Computed values

| Compound | Symmetry | Case | Functional | Remark | Result | experimental value |
|---|---|---|---|---|---|---|
| InGeP | P3m1 | - | PET-OMat-S (machine-learned potential) | - | atomic volume 25.7 Å3/atom | - |
| CrHfF6 | I4/mmm | at 6 GPa | DFT-r2SCAN | - | total magnetic moment per atom 0.50 μB/atom | - |
| Sr2CoZnO2Se2 | P3m1 | - | DFT (LDA) | - | total magnetic moment per atom 0.36 μB/atom | - |
| CaAgAsS4 | C2 | - | PET-MAD-S 1.6 (machine-learned potential) | - | formation energy from the elements -0.76 eV/atom | - |
| Cs2InH5 | P4/mmm | +2% uniaxial strain along [110], other dimensions held | DSH | - | calculated electronic band gap 3.75 eV | - |
| CoCuAl4O8 | F-43m | - | DFT (LDA) | - | electronic density of states near the Fermi level (within about 0.4 eV) 0.617 states/eV per atom; spin polarization around the Fermi energy -33.19 %; maximum local spin moment 2.512 μB | - |
| In2Cu2BiSb | P-4m2 | at 4 GPa | sX-LDA | - | calculated electronic band gap 0.00 eV | - |
| C6H18N8O6S2 | P-1 | - | DD-PBE0 | - | calculated min. direct gap 5.949 eV | - |
| CuC2N3 | Cmcm | -2% uniaxial strain along [001] | rev-vdW-DF2 | - | atomic volume 13.3 Å3/atom | - |
| HfVNi4 | Pmmn | - | DFT-HSE06 | - | electronic density of states near the Fermi level (within about 0.4 eV) 0.357 states/eV per atom | - |
| ordered Mg0.25Zn0.75Se0.25Te0.75 | Amm2 | - | r2SCAN+D4 | doubtful: it includes the strain energy of another functional's geometry | formation energy from the elements -0.69 eV/atom | - |
| ordered InSb0.5As0.5 | P-6m2 | at 3 GPa | DFT-r2SCAN | - | atomic volume 24.8 Å3/atom | - |
| VCrCl4I2 | C2/m | - | rVV10 | not the ground state | maximum local spin moment 2.730 μB | - |
| ScPd2Ga4 | R-3m | +2% uniaxial strain along [11-20] | DFT-PBEsol | - | atomic volume 16.5 Å3/atom | - |
| RhCu5 | P2/m | - | optB86b-vdW | - | total magnetic moment per atom 0.01 μB/atom | - |
| NbCu2 | P6/mmm | - | DFT-r2SCAN | - | elastic stiffness c13 96.06 GPa; elastic stiffness c33 375.4 GPa; elastic stiffness c44 61.87 GPa; ν (Hill average) 0.290; longitudinal sound velocity vl (polycrystalline) 5.766 km s⁻¹; transverse wave speed cT in a polycrystalline solid 3.137 km s⁻¹ | - |
| Ta2GaC MAX phase | P63/mmc | +2% biaxial strain in the (0001) plane, other dimensions held | GAM | - | electronic density of states near the Fermi level (within about 0.2 eV) 0.368 states/eV per atom; strain energy 15.47 meV atom⁻¹; average in-plane stress (σxx + σyy)/2 (tensile > 0) 8.672 GPa | - |
| ordered BaSi0.25Ge0.75 | Cm | +0.8% uniaxial strain along [010] | MACE-MPA-0 (machine-learned potential) | - | strain energy 0.286 meV atom⁻¹; tension-positive uniaxial stress 0.342 GPa | - |
| GdPdBi | P4/nmm | - | SCAN+rVV10 | - | calculated electronic band gap 0.00 eV | GdPdBi (F-43m): band gap 0.07 eV (polycrystal, thermal activation of resistivity above room temperature) |
| WCrNi6 | Pmm2 | +2% uniaxial strain along [010] | DFT-PBEsol | - | electronic density of states near the Fermi level (within about 0.4 eV) 0.974 states/eV per atom; maximum local spin moment 1.495 μB; strain energy 4.369 meV atom⁻¹; tension-positive uniaxial stress 5.933 GPa | - |
| CoCu5Al | I4mm | - | PBEsol+DMFT | - | maximum long-time d-shell magnetic moment in the paramagnetic phase 1.217 μB; largest instantaneous d-shell magnetic moment 1.691 μB; quasiparticle mass enhancement 3.432 | - |
| Ag2CuSbSe4 | Fmm2 | - | DFT-PBEsol | - | electronic density of states near the Fermi level (within about 0.4 eV) 0.415 states/eV per atom | - |
| Cd2ScBiO6 | R3 | - | QSGW | - | calculated min. direct gap 3.543 eV | - |
| ordered In0.375Ga0.5Al0.125P | Pm | - | DFT-HSE06 | - | threshold energy for strong absorption (10 per micrometer) 3.202 eV; R at 589 nm 27.68 %; 589 nm refractive index 3.220; optical constant k at λ = 589 nm 0.040; 193 nm refractive index 1.998; optical constant k at λ = 193 nm 2.967 | - |